* Ga₂MgCa₅ (space group Fmmm), neutral missing Mg atom, 32-atom supercell, elemental reference states: MS-B86bl (remark: doubtful: it includes the strain energy of another functional's geometry) defect formation energy 0.38 eV
* CaY2ZrP4 (space group P2/m), Sc substituting for Zr, 1 in 4: HISS density of states within about 0.4 eV of the Fermi level 0.137 states/eV per atom
* Co₃Ti (space group R3̄m): MEAM (force field) volume 11.6 Å³/atom; vs experiment: Co3Ti (Pm-3m): volume = 11.80 Å³/atom (diffraction)
* Nb₂CSe₂ (space group R3̄m), isolated sheet, 3 layers thick: rev-vdW-DF2 (remark: doubtful: the differences between the cells may be largely numerical noise or rounding) work function 5.14 eV